Crystal  Symmetry  expt.  Method  Remark  ω_max(Γ) [1/cm]
alpha-CsCl  Pm-3m  CsCl (Pm-3m): highest zone-centre phonon = 101 cm⁻¹ (film, far-infrared transmission)  rVV10  without LO-TO splitting  105
zincblende AlP  F4̄3m, cubic  zone-centre TO phonon = 54.3 meV  vdW-DF3-opt2  without LO-TO splitting  432
PtSe₂  P3̄m1, trigonal  -  PBEsol  without LO-TO splitting  218
tetragonal BiOI  -  -  rev-vdW-DF2  without LO-TO splitting  425
wurtzite ZnO  P6₃mc, hexagonal  highest zone-centre phonon = 552 cm⁻¹ (the silent B1 mode, at 10 K, by inelastic neutron scattering, on a single crystal)  AM05  without LO-TO splitting  528
rocksalt AgBr  Fm3̄m, cubic  highest zone-centre phonon = 79 cm⁻¹ (290 K, far-infrared reflection)  OFR2  without LO-TO splitting  88
ZnWO4  P2/c  highest zone-centre phonon = 906.9 cm⁻¹ (wolframite, 298 K, highest Raman-active mode, Ag; infrared modes not listed, Raman spectroscopy)  PBE+D3  without LO-TO splitting  873
Cs2SnI6  Fm-3m  -  r2SCAN+D3  without LO-TO splitting  161
KF  Fm3̄m, cubic  highest zone-centre phonon = 185.8 cm⁻¹  SCAN  without LO-TO splitting  199
fluorite CdF₂  Fm3̄m, cubic  highest zone-centre phonon = 315 cm⁻¹ (300 K, Raman scattering)  revPBE  without LO-TO splitting  272
geikielite (MgTiO3)  R-3  highest zone-centre phonon = 714 cm⁻¹ (powder, 293 K, Raman spectroscopy)  vdW-DF3-opt2  without LO-TO splitting  700
Sn₄As₃  R3̄m, rhombohedral  Sn4As3 (R3m): highest zone-centre phonon = 178 cm⁻¹ (single crystal, polarized Raman)  r²SCAN  without LO-TO splitting  171